Simulation summary

According to rVV10, VMoS₄ [Amm2, orthorhombic] has a frequency of the lowest Γ-point optical mode (negative values denote imaginary frequencies) of 161.2 cm^-1.

According to DFT-r2SCAN, Rb₂LiTcO₄ [I4̄, tetragonal] has a frequency of the lowest Γ-point optical mode (negative values denote imaginary frequencies) of 80.28 cm^-1.

According to PET-OMat-S (machine-learned potential), SrPtSi₂ [R3̄m, rhombohedral] has a frequency of the lowest Γ-point optical mode (negative values denote imaginary frequencies) of 86.07 cm^-1.

According to DFT-HSE06, VPd2Ag [P4/mmm] has a frequency of the lowest Γ-point optical mode (negative values denote imaginary frequencies) of 91.47 cm^-1.

At the PET-OMat-S (machine-learned potential) level, Ga2AlInAs3Sb [Cm] (+2% biaxial strain in the (100) plane) shows a frequency of the lowest Γ-point optical mode (negative values denote imaginary frequencies) of 63.72 cm^-1.

According to DFT-PBEsol, BaAs₂Bi [C2/m, monoclinic] has a frequency of the lowest Γ-point optical mode (negative values denote imaginary frequencies) of 27.15 cm^-1.

At the DFT-PBEsol level, In3Ga2P4Sb [R3m] (+0.8% biaxial strain in the (0001) plane) shows a frequency of the lowest Γ-point optical mode (negative values denote imaginary frequencies) of 27.88 cm^-1.

At the DFT-HSE06 level, LaSc₂Zn [P4mm, tetragonal] shows a frequency of the lowest Γ-point optical mode (negative values denote imaginary frequencies) of 82.59 cm^-1.

According to DFT-r2SCAN, SrMgPCl [P3m1] has a frequency of the lowest Γ-point optical mode (negative values denote imaginary frequencies) of 127.4 cm^-1, a directionally averaged lattice thermal conductivity κL at 300 K of 5.575 W/mK, a κL perpendicular to c at 300 K of 6.519 W/mK, a lattice thermal conductivity parallel to c (300 K) of 3.689 W/mK and a mean phonon thermal conductivity κph at 300 K, excluding phonon-isotope scattering of 5.668 W/mK.

According to DFT-PBEsol, RbN₃ [P4/mmm, tetragonal] (on the lattice of KN3) has a frequency of the lowest Γ-point optical mode (negative values denote imaginary frequencies) of 126.2 cm^-1, a one-third of the trace of the high-frequency dielectric tensor of 2.745, a long-wavelength refractive index n∞ averaged over polarisation directions of 1.657 and a signed birefringence (nε − nω) of 0.452.

According to WC, CaAg₂Ge₂ [I4/mmm, tetragonal] has a frequency of the lowest Γ-point optical mode (negative values denote imaginary frequencies) of 66.53 cm^-1.

According to DFT-r2SCAN, HfPd₅ [Cmmm, orthorhombic] (on the lattice of VPd5) has a frequency of the lowest Γ-point optical mode (negative values denote imaginary frequencies) of 123.6 cm^-1.

According to PET-MAD-S 1.6 (machine-learned potential), In₃GaP₃As [Cm, monoclinic] (-2.4% biaxial strain in the (001) plane) has a frequency of the lowest Γ-point optical mode (negative values denote imaginary frequencies) of 48.84 cm^-1.

According to DFT-r2SCAN, Cd₃Zn₂Se₂Te₃ [Imm2, orthorhombic] (-1% biaxial strain in the (010) plane) has a frequency of the lowest Γ-point optical mode (negative values denote imaginary frequencies) of 26.75 cm^-1.

At the DFT-HSE06 level, Y₄Au₃Li [P4/mmm, tetragonal] (+2.4% biaxial strain in the (001) plane, other dimensions held) shows a frequency of the lowest Γ-point optical mode (negative values denote imaginary frequencies) of 33.19 cm^-1.

At the PET-OMat-S (machine-learned potential) level, Ti₃W₅ [Cmmm, orthorhombic] shows a frequency of the lowest Γ-point optical mode (negative values denote imaginary frequencies) of 102.2 cm^-1.

According to PET-OMAD-S (machine-learned potential), Pb₂MgSnS₄ [P2/m, monoclinic] (on the lattice of Pb2MgSnSe4) has a frequency of the lowest Γ-point optical mode (negative values denote imaginary frequencies) of -57.68 cm^-1.

According to optB88-vdW, YCoP₂ [I4̄m2, tetragonal] has a frequency of the lowest Γ-point optical mode (negative values denote imaginary frequencies) of 152.9 cm^-1.

At the HSEsol level, NbGa₃ [I4/mmm, tetragonal] shows a frequency of the lowest Γ-point optical mode (negative values denote imaginary frequencies) of 98.64 cm^-1.

According to DFT-r2SCAN, Mn2Sn [I4/mmm] (remark: doubtful) has a frequency of the lowest Γ-point optical mode (negative values denote imaginary frequencies) of 143.0 cm^-1.

According to DFT-PBEsol, Ti₃WNi₂ [P4/mmm, tetragonal] has a frequency of the lowest Γ-point optical mode (negative values denote imaginary frequencies) of 93.97 cm^-1.

At the DFT-PBEsol level, rhombohedral KNbO₃ [R3m, rhombohedral] shows a frequency of the lowest Γ-point optical mode (negative values denote imaginary frequencies) of 176.7 cm^-1, a directionally averaged lattice thermal conductivity κL at 300 K of 8.539 W/mK, a κL perpendicular to c at 300 K of 8.779 W/mK, a lattice thermal conductivity parallel to c (300 K) of 8.060 W/mK and a mean phonon thermal conductivity κph at 300 K, excluding phonon-isotope scattering of 8.588 W/mK. When KNbO3 (orthorhombic, Amm2) is measured, the thermal conductivity is 4 W/(m K).

At the WC level, Rb2MgHgF6 [Fm-3m] shows a frequency of the lowest Γ-point optical mode (negative values denote imaginary frequencies) of 63.19 cm^-1.

According to MACE-MPA-0 (machine-learned potential), Cu₂CdSnSSe₃ [Cm, monoclinic] has a frequency of the lowest Γ-point optical mode (negative values denote imaginary frequencies) of 49.78 cm^-1.

At the DFT-HSE06 level, K₂YBiS₄ [P2/m, monoclinic] shows a frequency of the lowest Γ-point optical mode (negative values denote imaginary frequencies) of 49.60 cm^-1.

According to DFT-PBEsol, V₂AlC [R3m, rhombohedral] has a frequency of the lowest Γ-point optical mode (negative values denote imaginary frequencies) of 187.0 cm^-1, a basal-plane resistivity due to electron-phonon scattering at 300 K of 12.04 μΩ·cm, a ρph(300 K) along c of 55.63 μΩ·cm, a λep of 0.273 and an electron mean free path at 300 K of 8.078 nm. When V2AlC (211 MAX phase, P63/mmc) is measured, the resistivity is 25 μΩ cm (300 K). When V2AlC (P63/mmc) is measured, the resistivity is 25 μΩ cm (300 K).

According to PET-MAD-S 1.6+D3(BJ) (machine-learned potential), Sn₃GeSi₆ [R3m, rhombohedral] has a frequency of the lowest Γ-point optical mode (negative values denote imaginary frequencies) of 40.07 cm^-1.

At the DFT-r2SCAN level, W2TiSiC4 [P3m1] shows a frequency of the lowest Γ-point optical mode (negative values denote imaginary frequencies) of 67.82 cm^-1.

At the DFT-PBEsol level, CuBiW2O8 [P1] shows a frequency of the lowest Γ-point optical mode (negative values denote imaginary frequencies) of 23.40 cm^-1.

At the rev-vdW-DF2 level, AsSeI [P3m1] shows a frequency of the lowest Γ-point optical mode (negative values denote imaginary frequencies) of 79.90 cm^-1 and a κL perpendicular to c at 300 K of 3.659 W/mK.

At the DFT-HSE06 level, ScIrPtSn [I4̄m2, tetragonal] shows a frequency of the lowest Γ-point optical mode (negative values denote imaginary frequencies) of 94.44 cm^-1.

According to DFT-PBEsol, CoIrGe2 [Pmn21] (+2% uniaxial strain along [010]) has a frequency of the lowest Γ-point optical mode (negative values denote imaginary frequencies) of 82.45 cm^-1.